{"formula": "Na3As-type Li3P", "case": "+0.5% biaxial strain in the (11-20) plane", "xc": "PBE", "softest optical mode frequency at q = 0 (negative if unstable) [cm^-1]": 125.7}
{"formula": "PbRuO3", "sg": "Pm-3m", "case": "at 5 GPa", "xc": "r2SCAN", "net magnetic moment μ [Bohr magnetons per atom]": 0.4}
{"formula": "tetragonal ZrRuN2", "sg": "P4/mmm", "case": "on the lattice of ZrCrN2", "xc": "PBEsol", "net magnetic moment μ [Bohr magnetons per atom]": 0.1}
{"formula": "tetragonal Ba4Zr3SnO12", "sg": "P4/mmm", "xc": "PBEsol", "elastic stiffness c33 [GPa]": 315.7, "elastic stiffness c44 [GPa]": 87.05, "Poisson's ratio ν_H in the Hill approximation": 0.247, "polycrystalline longitudinal sound velocity [km s⁻¹]": 6.675, "isotropic aggregate V_S [km s⁻¹]": 3.867, "elastic Debye temperature θ_D [K]": 524.5}
{"formula": "BN", "sg": "P-6m2", "case": "+2.25% shear strain between [1-100] and [0001]", "xc": "HSE03", "calculated energy band gap [eV]": 5.4, "measured": "unstrained BN (P-6m2): optical gap 6.04 eV (deep-UV cryogenic micro-photoluminescence of the exciton)"}
{"formula": "rhombohedral BaAl2PbO6", "sg": "R32", "case": "at 6 GPa", "xc": "PET-OMAD-S (machine-learned potential)", "volume [Å^3/atom]": 11}
{"formula": "tetragonal ZrAgZnC2", "sg": "I-4m2", "xc": "revPBE", "volume [Å^3/atom]": 19}
{"formula": "tetragonal AlB3N4", "sg": "P-4m2", "case": "+3% biaxial strain in the (110) plane", "xc": "GFN1-xTB (tight binding)", "remark": "doubtful", "electron effective mass [m_0]": 1.85}
{"formula": "orthorhombic TiHf2NbSi4", "sg": "Pmmm", "case": "+3.6% shear strain between [010] and [001]", "xc": "PET-OMat-S (machine-learned potential)", "elastic strain energy [meV per atom]": 1.027, "τ [GPa]": 0.484}
{"formula": "tetragonal LaCo2GeSi", "sg": "I4mm", "case": "-1.5% biaxial strain in the (110) plane", "xc": "PBE", "ε_⊥ (normal to the (110) plane) [%]": 1.224}
{"formula": "α′-CoFe", "case": "-2% uniaxial strain along [110]", "xc": "PBE", "near-Fermi-level density of states (DOS, window half-width ≈ 0.2 eV) [states/eV per atom]": 0.724, "Fermi-surface average of v_F [10⁵ m/s]": 3.425, "spin polarization ratio near the Fermi energy [%]": -62.19, "maximum atom-resolved spin moment [μB]": 2.757, "elastic strain energy [meV per atom]": 3.526, "axial stress under uniaxial loading (tensile positive) [GPa]": -4.664, "measured": "unstrained CoFe (Pm-3m): ordered moment 2.9 μB (for Fe, ordered alloy, neutron diffraction and magnetometer)"}
{"formula": "tetragonal MgTiCo6C2", "sg": "P4/mmm", "case": "+2% uniaxial strain along [100], other dimensions held", "xc": "PBE", "remark": "doubtful: the average over energy may be far from the value at the Fermi level itself, and can even change the other way", "near-Fermi-level density of states (DOS, window half-width ≈ 0.2 eV) [states/eV per atom]": 0.461}
{"formula": "triclinic ordered W0.5Mo0.5Te0.5Se1.5", "sg": "P1", "xc": "GLLB-SC", "hole effective mass (harmonic mean over directions) [m_0]": 1.113}
{"formula": "orthorhombic ordered Zn0.5Hg0.5S0.5Te0.5", "sg": "Pmm2", "xc": "HSE06", "calculated energy band gap [eV]": 0.6}
{"formula": "tetragonal La2ScAlO6", "sg": "P4/mmm", "xc": "PBEsol", "VRH shear modulus G [GPa]": 115.1, "Hill Young's modulus E_H [GPa]": 287.1, "elastic stiffness c11 [GPa]": 347.2, "elastic stiffness c12 [GPa]": 126.3, "elastic stiffness c13 [GPa]": 100.4}
{"formula": "tetragonal Ru4Ir", "sg": "I4/mmm", "xc": "PET-OMat-S (machine-learned potential)", "E_form [eV atom⁻¹]": 0.1}